[MEAM (force field)] 4H-SiC [P63mc, No. 186], input structure in space group P63mc: elastic stiffness constant C44 = 107.0 GPa, Poisson's ratio (Voigt–Reuss–Hill average) = 0.248, calculated Vickers hardness (empirical relation) = 21.01 GPa, aggregate compressional wave velocity V_P = 11.36 km s⁻¹, aggregate shear-wave velocity V_S = 6.577 km s⁻¹, θ_D from the mean sound velocity = 997.2 K; vs measured: C44 = 163 GPa (4H, 300 K), Poisson's ratio = 0.14 (4H), Knoop hardness = 23.9 GPa (4-layer polytype, ceramic, 300 g load, mixed 4H/6H, powder with 0.98 wt% O, 3.12 g/cm3), longitudinal speed of sound = 13.5 km/s (4H), Debye temperature = 1300 K (4H, 300 K); SiC (phase not stated): transverse speed of sound = 7.3 km/s
[DFT-PBEsol] face-centered cubic Au: elastic stiffness constant C44 = 35.41 GPa, Poisson's ratio (Voigt–Reuss–Hill average) = 0.435, aggregate compressional wave velocity V_P = 3.283 km s⁻¹, aggregate shear-wave velocity V_S = 1.116 km s⁻¹, θ_D from the mean sound velocity = 147.0 K; vs measured: C44 = 42 GPa (fcc, 298 K), Poisson's ratio = 0.423 (polycrystal, drawn rod, static lateral contraction), longitudinal speed of sound = 3.24 km/s (polycrystal, 295 K), transverse speed of sound = 1220 m/s, Debye temperature = 170 K (approximate)
[SevenNet-l3i5 (machine-learned potential)] Zn2WGeO6 [R3]: elastic stiffness constant C44 = 25.03 GPa
[PET-OMat-S (machine-learned potential)] NbWSi [P-62m]: elastic stiffness constant C44 = 129.6 GPa, Poisson's ratio (Voigt–Reuss–Hill average) = 0.287, aggregate compressional wave velocity V_P = 5.852 km s⁻¹, aggregate shear-wave velocity V_S = 3.199 km s⁻¹, θ_D from the mean sound velocity = 424.4 K
[PET-OMat-S (machine-learned potential)] CSi9 [I-4]: elastic stiffness constant C44 = 83.50 GPa, Poisson's ratio (Voigt–Reuss–Hill average) = 0.220, calculated Vickers hardness (empirical relation) = 10.31 GPa, aggregate compressional wave velocity V_P = 8.800 km s⁻¹, aggregate shear-wave velocity V_S = 5.270 km s⁻¹, θ_D from the mean sound velocity = 663.8 K
[PET-MAD-S 1.6 (machine-learned potential)] Rb5CuSe3 [P-62m, No. 189]: elastic stiffness constant C44 = 3.89 GPa, Poisson's ratio (Voigt–Reuss–Hill average) = 0.293, aggregate compressional wave velocity V_P = 2.505 km s⁻¹, aggregate shear-wave velocity V_S = 1.355 km s⁻¹, θ_D from the mean sound velocity = 131.6 K
[PET-OMat-S (machine-learned potential)] NaTiNI [R3m, No. 160]: elastic stiffness constant C44 = 18.36 GPa, Poisson's ratio (Voigt–Reuss–Hill average) = 0.277, aggregate compressional wave velocity V_P = 4.632 km s⁻¹, aggregate shear-wave velocity V_S = 2.571 km s⁻¹, θ_D from the mean sound velocity = 321.1 K
[MACE-MPA-0 (machine-learned potential)] AuCuGa2O4 [P-6m2, No. 187]: elastic stiffness constant C44 = 25.50 GPa, Poisson's ratio (Voigt–Reuss–Hill average) = 0.339, aggregate compressional wave velocity V_P = 4.854 km s⁻¹, aggregate shear-wave velocity V_S = 2.394 km s⁻¹, θ_D from the mean sound velocity = 348.8 K
[PET-OMat-S (machine-learned potential)] In4Al2P3Sb3 [P3m1, No. 156]: elastic stiffness constant C44 = 24.04 GPa, Poisson's ratio (Voigt–Reuss–Hill average) = 0.272, calculated Vickers hardness (empirical relation) = 4.018 GPa, aggregate compressional wave velocity V_P = 4.296 km s⁻¹, aggregate shear-wave velocity V_S = 2.404 km s⁻¹, θ_D from the mean sound velocity = 258.7 K
[PET-OMat-S (machine-learned potential)] TiAs [P63/mmc], started as P63/mmc: elastic stiffness constant C44 = 111.9 GPa, Poisson's ratio (Voigt–Reuss–Hill average) = 0.256, aggregate compressional wave velocity V_P = 5.979 km s⁻¹, aggregate shear-wave velocity V_S = 3.424 km s⁻¹, θ_D from the mean sound velocity = 436.6 K
[MACE-MPA-0 (machine-learned potential)] MgZn5Te6 [R3, No. 146]: elastic stiffness constant C44 = 16.40 GPa
[PET-OMAD-S+D3(BJ) (machine-learned potential)] Mg2SSe [P-4m2, No. 115]: elastic stiffness constant C44 = 19.39 GPa, Poisson's ratio (Voigt–Reuss–Hill average) = 0.389, aggregate compressional wave velocity V_P = 5.061 km s⁻¹, aggregate shear-wave velocity V_S = 2.161 km s⁻¹, θ_D from the mean sound velocity = 253.8 K
[vdW-DF-cx] MoSb [Pm-3m, No. 221]: elastic stiffness constant C44 = 92.40 GPa, Poisson's ratio (Voigt–Reuss–Hill average) = 0.272, aggregate compressional wave velocity V_P = 5.467 km s⁻¹, aggregate shear-wave velocity V_S = 3.060 km s⁻¹, θ_D from the mean sound velocity = 387.8 K
[PET-OMAD-S (machine-learned potential)] TiGaAl [I41md]: elastic stiffness constant C44 = 69.57 GPa
[SevenNet-l3i5 (machine-learned potential)] BiGaO3 [P63/mmc, No. 194]: elastic stiffness constant C44 = 81.48 GPa, Poisson's ratio (Voigt–Reuss–Hill average) = 0.363, aggregate compressional wave velocity V_P = 5.161 km s⁻¹, aggregate shear-wave velocity V_S = 2.392 km s⁻¹, θ_D from the mean sound velocity = 333.8 K
[DFT-PBEsol] SnSi3 [P-4m2, No. 115], in the unit cell of GeSi3: elastic stiffness constant C44 = 47.05 GPa